Crystal; Symmetry; experiment; Theory; Volume [Å^3/atom]
Sc17InTe9S18; No. 44; -; HSEsol; 24.5
Hf8HgZn2C6Bi; No. 11; -; r²SCAN; 15.6
cuprite Cu2O; -; volume 12.97 Å³/atom (diffraction); r2SCAN+U; 12.9
In31Bi29O; No. 8; -; r²SCAN; 31.3
Sr3Mg4ON4; No. 12; -; r²SCAN; 14.9
Ba15V32O77(AsO3)2(SeO3)15; No. 6; -; r²SCAN; 14.1
CaY2O4; No. 227; -; r2SCANh; 15.7
Pd13Be11Ga2; No. 71; -; r²SCAN; 11.8
RbTl3V2O7; P3m1; -; r²SCAN; 18.5
Mn7Ge4; No. 194; -; r²SCAN; 14.7
InGa2O3N; No. 46; -; HSE06; 11.3
LiAl5Sb4Te2; No. 5; -; r2SCAN+rVV10; 29.2
AcFe9Si4; R-3m; -; r²SCAN; 13.7
Ni4AlGeSi2; No. 1; -; r²SCAN; 11.6
Tb6Zr6N11; No. 12; -; r²SCAN; 14.0
YCdAsSe; No. 156; -; r2SCAN+rVV10; 26.4
BaLa2GeS2; No. 164; -; r2SCAN+rVV10; 29.6
TiCdAl2As4; I-4; -; r²SCAN; 24.4
MgHfB3; R-3m; -; r²SCAN; 11.0
CaAuH; Cmcm; -; r²SCAN; 17.2
PmN; No. 225; -; r²SCAN; 16.6
BiAsS3; No. 62; -; r2SCAN+rVV10; 24.8
Cu2Ti5O12; No. 14; -; r2SCAN+U+rVV10; 10.2
Au; Im-3m; Au (Fm-3m): volume 16.88 Å³/atom (293 K, diffraction); r²SCAN; 17.6
VO2(IO3); No. 7; -; r2SCAN+D4; 13.6
K2SbOF5; No. 12; -; r2SCAN+rVV10; 15.2
Sc2O2Te; P21/m; -; r2SCAN+rVV10; 16.9
Ta48CrSi15; P1; -; r²SCAN; 16.8
In2N2HCl; No. 164; -; HSE06+D3; 14.7
Y5Th2Ir6; No. 139; -; r²SCAN; 21.9
ZnV2O6; No. 15; ZnV2O6 (C2): volume 11.07 Å³/atom (diffraction); r2SCAN+U+rVV10; 13.2
K2Ba10Sb(BO3)6I; No. 140; -; r²SCAN; 18.8